Simulation summary

BaAs [P-6m2], lattice fixed to that of BaSb
functional: PBE0
theoretical direct gap Eg,dir: 1.784 eV

PtCo6Ge4 [P3m1], ε_biax = +3% in the (0001) plane
functional: DFT-HSE06
theoretical bandgap energy: 0.00 eV

B2 RuV [Pm-3m], pressure: 12 GPa
functional: PET-OMat-S (machine-learned potential)
cell volume per atom: 13.0 Å3/atom
experiment: RuV (Pm-3m) at ambient pressure: volume = 13.37 Å³/atom (diffraction)

C2H4N2NiS4 [P21/c]
functional: LDA+U
CBM effective mass: 4.08 mₑ